Computed values

Crystal  Space group  Case  Method  Remark  Result  measured
3R-WS2  -  -0.5% strain applied along the [11-20] axis  PET-OMat-S+D3(BJ) (machine-learned potential)  -  strain energy E_s 0.335 meV per atom; uniaxial stress (tension positive) -1.180 GPa  -
monoclinic ordered AgAlSe0.5S1.5  C2  -  hybrid DFT (HSE06)  -  theoretical bandgap energy 2.9 eV  -
tetragonal Pt5InSi  P4/mmm  -  DFT-PBEsol  -  V/N 16 Å³ per atom  -
tetragonal V2Co3  I4/mmm  under 8 GPa pressure  SevenNet-l3i5 (machine-learned potential)  -  V/N 11 Å³ per atom  -
monoclinic Fe2AuC  C2/m  -  DFT-PBEsol  -  density of states within about 0.4 eV of the Fermi energy 0.720 states/eV per atom; spin polarisation of the electronic states near the Fermi level -59.92 %; highest spin magnetic moment among all atomic sites 1.616 μB  -
CdSnTeO6  P312  on the lattice of CdGeTeO6  DFT (r2SCAN)  without LO-TO splitting  highest Γ-point phonon frequency 739 cm-1  -
tetragonal Cs2MoF5  P4/mmm  biaxially strained by -1.5% in the (001) plane  DFT (r2SCAN)  not the ground state  V/N 22 Å³ per atom  -
TiNbV4  F-43m  -  MS2  -  density of states within about 0.2 eV of the Fermi energy 1.916 states/eV per atom  -
orthorhombic HgF2  Pnma  +3% [100] uniaxial strain, lateral dimensions fixed  PET-OMAD-S+D3(BJ) (machine-learned potential)  -  lowest Γ-point phonon frequency excluding acoustic modes (imaginary reported as negative) 32.91 cm-1  -
rhombohedral MgGe3S2Se2  R-3m  -  MACE-MPA-0 (machine-learned potential)  -  VRH shear modulus G 31.94 GPa; polycrystalline Young's modulus (Hill) 82.43 GPa; elastic stiffness constant C11 103.8 GPa; elastic stiffness constant C12 39.27 GPa; elastic stiffness constant C13 50.93 GPa; elastic stiffness constant C33 100.6 GPa  -
orthorhombic Mg3STe2  Imm2  -  DFT (r2SCAN)  -  density ρ 3.366 g/cm3; average nearest-neighbor distance ⟨d_NN⟩ 2.576 Å; a-axis length 4.380 Å; cell parameter along the b axis 13.19 Å; cell length c 6.152 Å; average nearest-neighbor distance at the 4-coordinate Mg site 2.687 Å  -
In5As3S2O  Pmm2  -  DFT-PBEsol  doubtful: the gap is so narrow that the bands may be inverted  orientationally averaged effective hole mass (harmonic average) 0.234 m_0  -
orthorhombic FeGa  Cmcm  -  HSE12  not the ground state  theoretical bandgap energy 0.0 eV  -
orthorhombic Ti2PtPd  Cmmm  -  optB88-vdW  -  V/N 15 Å³ per atom  -
orthorhombic Ta2WNb3  Amm2  -  DFT (r2SCAN)  -  density ρ 12.96 g/cm3; average nearest-neighbor distance ⟨d_NN⟩ 2.803 Å; a-axis length 3.260 Å; cell parameter along the b axis 4.672 Å; cell length c 13.87 Å; average nearest-neighbor distance at the 8-coordinate Nb site 2.844 Å  -
tetragonal Ti3Au  P4/mmm  -  DFT-PBEsol  without LO-TO splitting  highest Γ-point phonon frequency 283 cm-1  -
cubic Sc2IrCu  Fm-3m  biaxially strained by +0.8% in the (110) plane  DFT-PBEsol  without LO-TO splitting  highest Γ-point phonon frequency 268 cm-1  -
trigonal InAuNiSn  P3m1  -  DFT-PBEsol  -  density of states within about 0.2 eV of the Fermi energy 0.500 states/eV per atom; average v_F 7.635 10⁵ m/s; VRH shear modulus G 35.83 GPa; polycrystalline Young's modulus (Hill) 96.90 GPa; elastic stiffness constant C11 139.3 GPa; elastic stiffness constant C12 92.58 GPa  -
orthorhombic ordered LaBr2I0.5Cl0.5  Amm2  -  DFT (r2SCAN)  -  a-axis length 9.354 Å; cell parameter along the b axis 4.275 Å; cell length c 13.53 Å; density ρ 4.663 g/cm3; average nearest-neighbor distance ⟨d_NN⟩ 3.038 Å; smallest first-neighbour distance of chlorine 2.823 Å  -
tetragonal Ti2W  I4/mmm  -  MACE-MPA-0 (machine-learned potential)  -  V/N 17 Å³ per atom  -
rhombohedral ordered Cd0.25Zn0.75Se0.5Te0.5  R3m  +2.25% [11-20] uniaxial strain, lateral dimensions fixed  DSH  -  theoretical bandgap energy 1.1 eV  -
cubic ZrPdNiGe  F-43m  -  r2SCAN+rVV10  -  ΔH_f -0.5 eV/atom  -
tetragonal Zr4RuPd  P4/mmm  -  DFT (r2SCAN)  without LO-TO splitting  highest Γ-point phonon frequency 239 cm-1  -
SrF2  P-62m  -  DFT (r2SCAN)  -  V/N 15 Å³ per atom  SrF2 (Fm-3m): volume = 15.54 Å³/atom (diffraction)
orthorhombic HgZn2Te3  Imm2  -  hybrid DFT (HSE06)  -  theoretical bandgap energy 1.3 eV  -
trigonal FeCo4Mn  P3m1  -  DFT (r2SCAN)  -  density ρ 8.342 g/cm3; average nearest-neighbor distance ⟨d_NN⟩ 2.489 Å; a-axis length 2.527 Å; cell length c 12.47 Å; average nearest-neighbor distance at the 12-coordinate Mn site 2.562 Å  -
hexagonal RhCuAl2  P6_3mc  -  TM  -  V/N 14 Å³ per atom  -
monoclinic ordered Sn0.5Ge0.5S0.25Te0.5Se0.25  Pm  -  DFT (LDA)  -  ΔH_f -0.2 eV/atom  -
tetragonal NaMnSe2  I-4m2  -  PET-OMat-S (machine-learned potential)  -  ΔH_f -0.6 eV/atom  -
rhombohedral MgB2GeO6  R-3  -  DFT (r2SCAN)  -  m_e* 1.05 m_0  -
tetragonal Li4CuSi  P4/mmm  -  AM05  -  theoretical bandgap energy 0.0 eV  -
Hg4CdS5  R3m  -  DFT-PBEsol  -  VRH shear modulus G 16.04 GPa; polycrystalline Young's modulus (Hill) 44.22 GPa; elastic stiffness constant C11 88.25 GPa; elastic stiffness constant C12 49.87 GPa; elastic stiffness constant C13 43.93 GPa; elastic stiffness constant C33 93.00 GPa  -